{"compound": "tin antimonide(100) surface", "space_group": "P4/mmm", "system": "12.4 Å slab", "observed": "bulk SnSb (alloy, R-3m): band gap 0 eV (metallic, no gap)", "method": "PW91", "calculated band gap [eV]": 0.00}